Simulation summary

Within r²SCAN+rVV10, Zn₃SnSe₅ (space group P2₁) is found to have a net magnetization of 0.00 μ_B/atom.
Within r2SCAN meta-GGA, BaZn₄O₅ (space group P1) (spin-restricted) is found to have an enthalpy of formation of -1.82 eV per atom.
Within r²SCAN+U, FeVO₃ (space group C2) is found to have an enthalpy of formation of -2.10 eV per atom.
Within r2SCAN meta-GGA, Ni2FeSn (space group Fm-3m) is found to have a density of 9.17 g/cm³, a ΔE vs. competing phases of 104 meV atom⁻¹, a crystal binding energy relative to isolated atoms of 4.37 eV per atom and a DOS(E_F) of 0.45 per eV per atom.
LaFe₂SbO₆ (space group Cmc2₁) was studied in r²SCAN+U, where its enthalpy of formation equals -2.15 eV per atom.
YZnON(011̄3) surface (space group P3m1) was studied in r2SCAN meta-GGA (remark: may be polar), where its surface energy equals 1.18 J m⁻².
Within r2SCAN meta-GGA, AlWO₄ (space group I4₁md) is found to have an enthalpy of formation of -2.62 eV per atom.
CuCoO₂ (space group I2₁3) was studied in r²SCAN+U, where its shear modulus equals 15 GPa and its elastic modulus equals 43 GPa.
Within r²SCAN+rVV10, Sc(AsF₆)F₂ (space group C2/m) is found to have a density of 2.81 g/cm³, a ΔE vs. competing phases of -2 meV atom⁻¹ and a crystal binding energy relative to isolated atoms of 4.50 eV per atom.
Within r2SCAN meta-GGA, Mn₂CoSi₃ (space group Pnma) is found to have a site magnetic moment (max.) of 2.63 μ_B, a magnetization of 0.00 T, a Fermi-level spin polarization magnitude of 0.00 % and a FM stabilisation energy against the most favourable competing order of -18 meV per magnetic atom.
Cd₄NiO₅ (space group R3̄m) was studied in r²SCAN+U, where its FM stabilisation energy against the most favourable competing order equals -2 meV per magnetic atom.
Within r²SCAN+rVV10, Mn2SiTe4 (space group I-4) is found to have an enthalpy of formation of -0.33 eV per atom.
Within r²SCAN+rVV10, MoGe₃P₅ (space group P1̄) is found to have a density of 4.68 g/cm³, a ΔE vs. competing phases of 108 meV atom⁻¹, a crystal binding energy relative to isolated atoms of 4.11 eV per atom and a DOS(E_F) of 0.11 per eV per atom.
Within r²SCAN linear response, diiron trioxide (space group Imma) is found to have a Weiss constant θ from linear-response J_ij of -1385 K, a MFA Curie temperature from linear-response J_ij of 1341 K and a magnon stiffness (linear response) of 980 meV Å². In the lab, Fe2O3 (hematite, R-3c) shows a Curie-Weiss temperature of -2940 K.
Mg₂MnWN₄ (space group P6₃/mmc) was studied in r2SCAN meta-GGA, where its site magnetic moment (max.) equals 2.55 μ_B, its magnetization equals 0.00 T, its Fermi-level spin polarization magnitude equals 0.00 % and its FM stabilisation energy against the most favourable competing order equals -33 meV per magnetic atom.
Within r2SCAN meta-GGA, gold sesquioxide (space group Immm) (spin-restricted) is found to have an enthalpy of formation of -0.07 eV per atom. Experiment gives Au2O3 (Fdd2) a formation enthalpy of -12.98 kJ/mol (298 K).
Within HSE06 with spin-orbit coupling, Pd₃Al₂S₆ (space group Im3̄m) is found to have a calculated bandgap energy of 0.67 eV.
Within r2SCAN meta-GGA, Ta₃₆Os₈C₃₅ (space group P3̄) (spin-restricted) is found to have an enthalpy of formation of -0.57 eV per atom.
Within r²SCAN+rVV10, In₂AlTe₃ (space group C2/m) is found to have an enthalpy of formation of -0.42 eV per atom.
Y₄O₅ (space group C2/m) was studied in r²SCAN+rVV10, where its mean atomic volume equals 15.2 Å3/atom.
Within r2SCAN meta-GGA, Pt₂TcO₆ (space group P3̄1m) is found to have a bulk modulus B of 241 GPa.
Mn(NH₂)₂ (space group I4̄2d) was studied in r²SCAN+rVV10, where its mean atomic volume equals 9.3 Å3/atom. Experimentally, Mn(NH2)2 (I41/acd) has a volume of 9.42 Å³/atom (diffraction).
Within r²SCAN+U, La₂Cu₂O₅ (space group Pmmn) is found to have an enthalpy of formation of -2.42 eV per atom.
Within the learned potential PET-MAD, at its own relaxed structure and not DFT's, LaYS₄ (space group Pc) is found to have an equilibrium volume predicted by a machine-learned interatomic potential of 21.86 Å3/atom, a formation energy from a machine learning potential at its own optimized geometries of -2.062 eV per atom and an energy relative to competing phases from a machine-learning potential at its own optimized geometries of 23 meV atom⁻¹.
Within r2SCAN meta-GGA, TiVN₂ (space group P4/mmm) is found to have a shear modulus of 197 GPa and an elastic modulus of 479 GPa.
LiLa₄MoRe₂O₁₂ (space group P1̄) was studied in HSE06 hybrid DFT, where its calculated minimum direct band gap equals 2.46 eV, its density equals 7.96 g/cm³ and its ΔE vs. competing phases equals 99 meV atom⁻¹.
BaFe₆O₁₀ (space group F23) was studied in r²SCAN+U, where its density equals 3.97 g/cm³ and its ΔE vs. competing phases equals 123 meV atom⁻¹.
Within r²SCAN+rVV10, OsSbTe (space group P2₁/c) is found to have an enthalpy of formation of -0.14 eV per atom.
Cu₂MoO₅ (space group P2₁/c) was studied in r²SCAN+U, where its calculated minimum direct band gap equals 1.12 eV.
Within r2SCAN meta-GGA, YSn (space group Cmcm) is found to have a net magnetization of 0.00 μ_B/atom.
In3WO6 (space group P-1) was studied in HSE06 hybrid DFT (remark: the magnetic order is undecided), where its site magnetic moment (max.) equals 0.87 μ_B, its magnetization equals 0.00 T and its FM stabilisation energy against the most favourable competing order equals -73 meV per magnetic atom.
Within r2SCAN meta-GGA, AlTiTaN₄ (space group Imma) is found to have an enthalpy of formation of -1.39 eV per atom.